First-principles data

[MACE-MPA-0 (machine-learned potential)] Hf2CO (R-3m): E_form = -1.88 eV/atom
[MACE-MPA-0+D3(BJ) (machine-learned potential)] In6Se5S (Cm), 2D form, 1 layer thick: E_form = -0.46 eV/atom
[SevenNet-l3i5 (machine-learned potential)] Ga2AlAs2Sb (Pmn2_1): E_form = -0.30 eV/atom
[PBEsol+D3] Ge3SnSi2N8 (Pm): E_form = -0.52 eV/atom
[GGA-PBE] Ag2O3 (Fdd2) (remark: doubtful: it includes the strain energy of another functional's geometry): E_form = 0.11 eV/atom [experiment: formation enthalpy 33.9 kJ/mol (298 K)]
[optB88-vdW] Ni3PtGe2Si2 (Pm): E_form = -0.36 eV/atom
[rSCAN] rhombohedral Bi2Se3 (R-3m), 2D form, 1 layer thick (remark: doubtful: it includes the strain energy of another functional's geometry): E_form = -0.41 eV/atom
[PET-OMat-S (machine-learned potential)] Mo2Re (Fmmm): E_form = 0.07 eV/atom
[rVV10] 2H-SnS2 (P-3m1): E_form = -0.50 eV/atom [experiment: formation enthalpy -153.6 kJ/mol, or -0.5307 eV/atom (hexagonal, 298.15 K)]
[GGA-PBE] SrSO3 (P2_1/m): E_form = -2.19 eV/atom [experiment: SrSO3 (phase not stated): formation enthalpy -1177 kJ/mol (298 K)]
[GGA-PBE] trirutile-type MgTa2O6 (remark: doubtful: it includes the strain energy of another functional's geometry): E_form = -2.90 eV/atom
[GGA-PBEsol] YSc3AlN5 (Imm2): E_form = -1.77 eV/atom
[PW91] NaAgBi2O6 (R3): E_form = -0.83 eV/atom
[PET-MAD-S 1.6 (machine-learned potential)] 1T-NbSe2, 2D form, 1 layer thick (remark: doubtful: it includes the strain energy of another functional's geometry): E_form = -0.92 eV/atom
[GGA-PBEsol] Sc2AsPO8 (I-4m2): E_form = -2.62 eV/atom
[MACE-MPA-0 (machine-learned potential)] norsethite BaMgC2O6 (R-3m): E_form = -2.33 eV/atom [experiment: formation enthalpy -2351 kJ/mol (powder, 298.15 K, temperature dependence of the solubility product)]
[PBE+D3(BJ)] ordered Ge0.5Si0.5O2 (Cmmm) (remark: doubtful: it includes the strain energy of another functional's geometry): E_form = -2.19 eV/atom
[PET-MAD-S 1.6 (machine-learned potential)] ordered Ta0.5Nb0.5As0.5P0.5 (Pc): E_form = -0.87 eV/atom
[BLYP] VCoSi (Pnma) (remark: doubtful: it includes the strain energy of another functional's geometry): E_form = -0.38 eV/atom
[SevenNet-0+D3(BJ) (machine-learned potential)] TiSn2Si3O12 (P2): E_form = -2.39 eV/atom
[GGA-PBE] ordered In1.5Al0.5O3 (R3) (remark: doubtful: it includes the strain energy of another functional's geometry): E_form = -1.84 eV/atom
[SevenNet-l3i5 (machine-learned potential)] ordered MgZnSi0.5Ge0.5O4 (Imm2): E_form = -2.12 eV/atom
[r²SCAN] Hf2Ti5N7 (C2/m): E_form = -1.92 eV/atom
[MACE-MPA-0+D3(BJ) (machine-learned potential)] ZB GaAs: E_form = -0.32 eV/atom [experiment: formation enthalpy -17 kcal/mol (298 K)]